Comparing methods with experiment: lattice constant c

YCuSb2 (P4/nmm). Calculations give 10.05 Å with r²SCAN. In the lab it is 9.893 Å (polycrystal, X-ray powder diffraction refinement).

hexagonal WC (P-6m2). Calculations give 2.836 Å with r²SCAN, 2.825 Å with HSE06, 2.828 Å with PBE0, 2.857 Å with RPBE, 2.812 Å with LDA, 2.848 Å with PBE, 2.836 Å with revTPSS and 2.828 Å with PBEsol. Experiment gives 2.8 Å (hexagonal) and 2.837 Å (hexagonal WC, ceramic, X-ray diffraction).

LaCoSi (P4/nmm). Calculations give 7.363 Å with PBE and 7.167 Å with PBEsol. Measurements give 7.169 Å (polycrystal, X-ray diffraction) and 7.194 Å.

CaGeF6 (R-3). Calculations give 14.04 Å with PBEsol and 14.17 Å with r²SCAN. Measurements give 13.98 Å (LiSbF6 type) and 13.983 Å (powder X-ray diffraction).

CsPb2Cl5 (I4/mcm). Calculations give 14.09 Å with LDA. Measurements give 14.767 Å (powder XRD), 14.749 Å (tetragonal layered, single crystal, 300 K, single-crystal X-ray diffraction) and 14.698 Å (223 K, diffraction).

α-MoTe2. Calculations give 14.06 Å with rev-vdW-DF2, 14.23 Å with rVV10 and 14.2 Å with r2SCAN+rVV10. Measurements give 13.91 Å (single crystal, 100 K, single-crystal X-ray diffraction), 13.964 Å (2H, slightly Te-deficient, MoTe2-x with x 0.01 to 0.1) and 13.97 Å (hexagonal).

Cs2PtF6 (P-3m1). Calculations give 5.131 Å with HSE06, 5.006 Å with PBEsol, 5.26 Å with PBE and 4.981 Å with r²SCAN. Experiment gives 5.01 Å (trigonal) and 5.018 Å (298 K, powder X-ray diffraction).

YbNi4P2 (P42/mnm). Calculations give 3.537 Å with r²SCAN. In the lab it is 3.588 Å (tetragonal ZrFe4Si2 type, 300 K, powder X-ray diffraction), 3.588 Å (diffraction) and 3.589 Å (powder X-ray diffraction).

IrSi3 (P63mc). Calculations give 6.425 Å with PBE, 6.288 Å with vdW-DF-cx, 6.27 Å with LDA, 6.338 Å with HSE06, 6.385 Å with r²SCAN, 6.292 Å with PBEsol, 6.314 Å with PBE0 and 6.364 Å with optB86b-vdW. Measurements give 6.628 Å (hexagonal), 6.61 Å (hexagonal) and 6.63 Å (hexagonal).

BaGd2PtO5 (P4/mbm). Calculations give 5.956 Å with PBE+U. Experiment gives 5.89 Å (diffraction).

TmCo4B (P6/mmm). Calculations give 6.816 Å with PBE. Measurements give 6.862 Å (CeCo4B type, 298 K).

hexagonal MnAs. Calculations give 5.543 Å with LDA, 5.362 Å with vdW-DF3-opt2, 5.559 Å with revPBE, 5.5 Å with PBE, 5.936 Å with PBE0, 5.71 Å with r²SCAN, 5.3 Å with revPBE+D3 and 5.278 Å with PBEsol. In the lab it is 5.691 Å (NiAs type, 293 K).